Simulation summary

Experiment gives CsI (Pm-3m) a band gap of 6.2 eV. When CsCl-type caesium iodide (space group Pm3̄m) is calculated with HSE06, the calculated min. direct gap is 4.782 eV.

When Ru3Mo3N4 (space group P4mm) is calculated with PET-OMat-S (machine-learned potential), the E_f is 0.17 eV atom⁻¹.

We ran PET-MAD-S 1.6 (machine-learned potential) on InGa₅AlSb₇ (space group R3m) and found that its polycrystalline shear modulus in the Voigt-Reuss-Hill approximation is 26.26 GPa, its aggregate Young's modulus Y (VRH) is 66.49 GPa, its elastic stiffness coefficient c11 is 86.91 GPa, its elastic stiffness coefficient c12 is 29.38 GPa, its elastic stiffness coefficient c13 is 24.59 GPa and its elastic stiffness coefficient c33 is 95.60 GPa.

We ran PBEsol on Zr₃Te (space group Pm3̄m) (on the lattice of Ti3Te) and found that its D(E) averaged from about 0.2 eV below to about 0.2 eV above EF is 1.002 states/eV per atom, its direction-averaged ωp is 6.341 eV and its bulk resistivity × MFP, directional mean is 6.624 10⁻¹⁶ Ω m².

We ran r²SCAN on SrLa₂PbO₆ (space group R3̄) (on the lattice of SrLa2SnO6) and found that its lowest q = 0 optical phonon frequency ν_opt (minus sign if imaginary) is 106.2 cm⁻¹, its average ε∞ is 4.317, its long-wavelength refractive index n∞ averaged over polarisation directions is 2.078 and its extraordinary minus ordinary refractive index is -0.081.

We ran HSE06 on Mo3Ag (space group P2/m) and found that its V/N is 15.9 Å3/atom.

When MnCu (space group P4/mmm) is calculated with WC, the magnetization M is 0.00 μ_B/atom.

We ran r²SCAN on Cs2HfBr5I (space group I4mm) (-1% uniaxial strain along [110]) and found that its lowest q = 0 optical phonon frequency ν_opt (minus sign if imaginary) is 22.78 cm⁻¹, its average ε∞ is 3.235 and its long-wavelength refractive index n∞ averaged over polarisation directions is 1.799.

When L12 Pd₃Sn (space group Pm3̄m) is calculated with PBEsol, the isotropic aggregate VP is 4.817 km s⁻¹, the polycrystalline shear wave velocity is 2.409 km s⁻¹ and the Debye temperature (elastic) is 321.3 K.

When CsKTl₂Pb₂ (space group P4mm) is calculated with HSE06, the V/N is 40.4 Å3/atom.

When Mg₃PCl₃ (space group Pm) is calculated with PBEsol (remark: without LO-TO splitting), the highest optical phonon frequency at Γ is 435 cm⁻¹.

We ran vdW-DF-cx+SOC on TaFeIr₂ (space group I4̄m2) (remark: not the ground state) and found that its calculated Eg is 0.00 eV.